Calculated properties

We ran RS-DDH on C14H14N4O6 in P-1, #2 and found that its theoretical minimum direct band gap is 5.049 eV.
When MgSnO2 in I4mm, #107 is calculated with rev-vdW-DF2, the m_e* is 0.33 mₑ.
We ran DFT (PBEsol) on CsVCl3 (cesium vanadium trichloride) in P63/mmc, #194 (+0.5% biaxial strain in the (0001) plane) (remark: doubtful: the run may have ended in a false, metastable or unconverged electronic or spin state) and found that its largest local magnetic moment (spin contribution) is 1.866 Bohr magnetons, its energy relative to the unstrained structure is -0.111 meV atom⁻¹ and its mean in-plane stress (negative in compression) is 0.199 GPa. Experimentally, unstrained CsVCl3 (P63/mmc) has an ordered moment of 1.97 μB (for V, neutron diffraction).
When HfZrTi2Pd4Cu4Al4 in I-42m is calculated with PET-OMat-S (machine-learned potential), the cell volume per atom is 15.2 Å^3/atom.